[rVV10] hexagonal VS₂ (P6₃mc, no. 186) (remark: without LO-TO splitting): highest-frequency Γ mode without LO–TO splitting = 413 cm^-1; vs experimental value: VS2 (P-3m1): highest zone-centre phonon = 390 cm⁻¹ (powder, 5 K, far-infrared absorption in a CsI pellet)
[hybrid DFT (HSE06)] monoclinic WOBr₂I₂ (C2/m, no. 12) (remark: doubtful): theoretical direct gap Eg,dir = 0.416 eV
[MEAM (force field)] Pt (Fm-3m): mean atomic volume = 15 Å^3/atom; vs experimental value: volume = 15.09 Å³/atom (diffraction)
[DFT (r2SCAN)] hexagonal CaPtCu₄ (P-6m2, no. 187): ρλ product along [001] = 12.96 10⁻¹⁶ Ω m²
[HISS] hexagonal YNi₂Zn₃ (P6/mmm, no. 191): mean atomic volume = 15 Å^3/atom
[HSEsol] antiperovskite La₃AlC: theoretical electronic band gap = 0.0 eV
[PET-MAD-S 1.6 (machine-learned potential)] trigonal CdHgZnS₃ (P3m1, no. 156): compression modulus = 62 GPa
[DFT (r2SCAN)] orthorhombic VNi₅ (Cmmm, no. 65) (remark: without LO-TO splitting): highest-frequency Γ mode without LO–TO splitting = 288 cm^-1
[HSE12s] orthorhombic Hg₃Zn₂Se₂Te₃ (Imm2, no. 44): theoretical electronic band gap = 0.4 eV
[GW (G₀W₀@r2SCAN)] triclinic Na₂InSbI₃Br₃ (P1, no. 1): theoretical electronic band gap = 2.6 eV
[DFT (r2SCAN)] fcc Cu, +1.5% (110) biaxial strain: electronic DOS in a window of about ±0.2 eV centered on the Fermi energy = 0.288 states/eV per atom, ⟨vF⟩ = 11.36 10⁵ m/s, free-carrier plasma energy averaged over all directions = 9.189 eV, direction-averaged ρλ = 6.661 10⁻¹⁶ Ω m², strain-induced change in total energy = 4.832 meV atom⁻¹, average in-plane stress (σxx + σyy)/2 (tensile > 0) = 4.140 GPa; vs experimental value: unstrained Cu (Fm-3m): plasma energy = 8.7 eV (Drude fit with constant interband permittivity)
[PBEsol+DMFT] orthorhombic HRhSe₂ (Pmn2₁, no. 31): largest paramagnetic-state d-shell local moment at long times = 0.000 μ_B, maximum short-time (τ = 0) d-shell moment = 1.172 μ_B
[hybrid DFT (HSE06)] cubic Pt₇Ag (Fm-3m, no. 225): lowest zone-center optical phonon frequency (negative if imaginary) = 86.99 cm^-1
[DFT (r2SCAN)] chalcopyrite ZnSnN₂: mean atomic volume = 14 Å^3/atom
[HSE06+D3] AlSCl (P21/m): theoretical direct gap Eg,dir = 5.226 eV
[DFT (r2SCAN)] hexagonal Au₂Ga (P6₃/mmc, no. 194): enthalpy of formation = -0.1 eV/atom
[r2SCAN+rVV10] infinite-layer LaNiO₂: mean atomic volume = 13 Å^3/atom
[PET-OMat-S (machine-learned potential)] La2AuAg3 (Pmm2), at 2 GPa: lowest zone-center optical phonon frequency (negative if imaginary) = 51.56 cm^-1
[N12] orthorhombic Cs₂AgNbSe₄ (Fddd, no. 70): mean atomic volume = 36 Å^3/atom; vs experimental value: volume = 34.89 Å³/atom (diffraction)
[SCAN0] monoclinic Sr₂ScNbO₆ (C2/m, no. 12), [001]–[010] shear strain: +3.6%: theoretical direct gap Eg,dir = 5.672 eV
[DFT (r2SCAN)] Zr2AuGa (P4/mmm): mean atomic volume = 19 Å^3/atom
[DFT (PBEsol)] orthorhombic ZnRuGa (Cmcm, no. 63): compression modulus = 162 GPa
[DFT (PBEsol)] trigonal RbLiHgF₆ (P312, no. 149) (remark: without LO-TO splitting): highest-frequency Γ mode without LO–TO splitting = 452 cm^-1
[PBEsol+D3(BJ)] tetragonal CuIn₃P₂Te₂ (P-4m2, no. 115) (remark: doubtful: it includes the strain energy of another functional's geometry): enthalpy of formation = -0.1 eV/atom